Calculated properties

Compound; Symmetry; Case; Theory; Remark; Result; experiment
orthorhombic AlInAsBi; Pmm2, no. 25; same cell size and shape as AlInSbBi; hybrid DFT (HSE06); -; computed band gap 0.0 eV; -
Sr2MnWO6; I4/m; -; hybrid DFT (HSE06); "not the ground state; doubtful"; directional harmonic mean hole mass ⟨1/m_h*⟩⁻¹ 0.763 m_e; -
ε-Ag3Sn; Pmmn; -2% biaxial strain in the (001) plane; DFT (r2SCAN); -; "a 4.725 Å; length of lattice vector b 5.885 Å; c 5.343 Å; D_calc 9.888 g/cm³; average nearest-neighbor distance ⟨d_NN⟩ 2.922 Å; min. Ag–1NN distance 2.915 Å"; "Ag3Sn (Pmmn): a = 2.99, c = 4.81 Å (on the paper's own axes); unstrained Ag3Sn (Cu3Ti type (oP8), Pmmn): density = 9.93 g/cm³"
triclinic Sr8Pt2PdAu; P-1, no. 2; -; hybrid DFT (HSE06); -; formation enthalpy -0.6 eV per atom; -
tetragonal Li3NbO4; I4/mmm, no. 139; (110) in-plane biaxial strain of +1.5%; DFT-PBEsol; -; mean atomic volume 9 Å³/atom; unstrained Li3NbO4 (C2/m): volume = 9.39 Å³/atom (20 K, diffraction)
tetragonal Ta4WRu3; P4/mmm, no. 123; -; r2SCAN+rVV10; -; density of states within about 0.2 eV of the Fermi energy 0.870 states/eV per atom; -
triclinic Y3ScS8; P1, no. 1; -; DFT (r2SCAN); -; "D_calc 3.548 g/cm³; average nearest-neighbor distance ⟨d_NN⟩ 2.474 Å; a 4.859 Å; length of lattice vector b 7.687 Å; c 8.372 Å; average distance from Y to its 7 nearest neighbors 2.793 Å"; -
Hg6S2Se3Te; P3m1; -; PBE0; doubtful: the run may have ended in a false, metastable or unconverged electronic or spin state; computed smallest direct gap 0.754 eV; -
rhombohedral MgPtO3; R3c, no. 161; -; hybrid DFT (HSE06); -; mean atomic volume 10 Å³/atom; -
rhombohedral In2Al5N4As3; R3m, no. 160; -; DFT (r2SCAN); -; mean atomic volume 16 Å³/atom; -
tetragonal BaSc2Y; P4/mmm, no. 123; -; DFT-PBEsol; -; softest optical mode frequency at q = 0 (negative if unstable) 62.76 1/cm; -
MgY2Ir2; Immm; at 1.5 GPa; DFT (r2SCAN); -; mean atomic volume 21 Å³/atom; -